We ran SevenNet-0 (machine-learned potential) on hexagonal MnNiGe(11-20) surface (4.1 Å thick layer) and found that its E_surf is 1.25 J/m^2. When a N_O center in 2H delafossite silver aluminum oxide (site fraction 1/16) is calculated with SevenNet-l3i5 (machine-learned potential), the energy of substitution is 4.77 eV. When cubic barium tin oxide is calculated with GGA-PBE, the average volume per atom is 14.6 Å³ per atom. Measurements on BaSnO3 (Pm-3m) find a volume of 13.87 Å³/atom (diffraction). When Hf3CoPd2Ge3(0 1 0) surface (space group Amm2) (5.9 Å thick layer) is calculated with r²SCAN, the DOS near E_F (about ±0.2 eV) is 0.681 states/eV per atom.